compound	space group	system	experiment	method	theoretical energy gap [eV]
ZrHfSi<sub>2</sub>O<sub>8</sub>	I-4m2	-	-	PBE0@PBE	7.6
GaAl<sub>3</sub>N<sub>4</sub>	Pm-3m	-	Al0.75Ga0.25N (alloy, wurtzite, P63mc): band gap = 5.25 eV (film, 300 K, deep-UV photoluminescence)	PBEsol	1.8
NiPtGe<sub>2</sub>	Pmn2<sub>1</sub>	biaxially strained by -1% in the (001) plane	-	WC	0.0
alpha-quartz SiO2	P3221	-1% biaxial strain in the (0001) plane	unstrained SiO2 (hexagonal, P3121): band gap = 8.9 eV (direct)	HSE06@PBE	7.7
AgZr<sub>3</sub>	Pm-3m	biaxially strained by -1.5% in the (001) plane	-	revPBE	0.0
AgLa<sub>3</sub>SiS<sub>7</sub>	P6<sub>3</sub>	-	-	HSE06	2.8
PtHfS<sub>2</sub>Se<sub>2</sub>	Pm	sheared by +2.25% between the [010] and [100] axes	-	HSE06@PBE	0.8
GeSi2O6	C2	-	-	PBEsol	4.7
Al<sub>3</sub>In<sub>2</sub>NP<sub>4</sub>	Cm	biaxially strained by -2% in the (010) plane	-	HSE06@PBE	1.7
PbSi<sub>2</sub>C<sub>3</sub>	P3m1	-	-	PBEsol	0.3
InAlGa2O6	Cm	-	-	HSE06@PBE	4.0
SnCaS<sub>3</sub>	P4mm	-	SnCaS3 (orthorhombic, Pnma): band gap = 1.72 eV (film)	MS2	0.0
InLiTl<sub>2</sub>Cl<sub>6</sub>	P-3m1	+2% axial strain in the [0001] direction	-	GLLB-SC	6.1
GaB2N2P	Amm2	on the lattice of AlB2N2P	-	mBJ	1.7
InCrScC	P-6m2	lattice parameters set to ScNbInC values	-	r²SCAN	0.0
MoCuBa<sub>2</sub>Se<sub>6</sub>	I4/m	-	-	HSE06	0.0
wurtzite InN	P6<sub>3</sub>mc	sheared by +1.5% between the [11-20] and [0001] axes	unstrained InN (wurtzite, P63mc): band gap = 0.69 eV (0 K)	PBEsol	0.0
MgGeN2	R3m	at 15 GPa	MgGeN2 (Pna21): band gap = 4.28 eV (film, optical transmittance)	HSE06	1.9
orthorhombic PtGe	-	sheared by +4.5% between the [001] and [010] axes	unstrained PtGe (B31, Pnma): band gap = 0 eV (a metal, no gap)	LDA	0.0
Ni<sub>3</sub>Ta	Pmmn	-	-	r²SCAN	0.0
Zr3Mo3Si2	R32	-2% biaxial strain in the (0001) plane	-	PBEsol	0.0
GeSe	-	atomically thin sheet, biaxial strain ε<sub>∥</sub> = +1.5%	-	PBEsol	1.0
NiRu	R-3m	biaxially strained by -1.6% in the (0001) plane	-	LDA	0.0
W<sub>2</sub>SSe<sub>3</sub>	P-6m2	-2% axial strain in the [11-20] direction	-	HSE06@PBE	1.0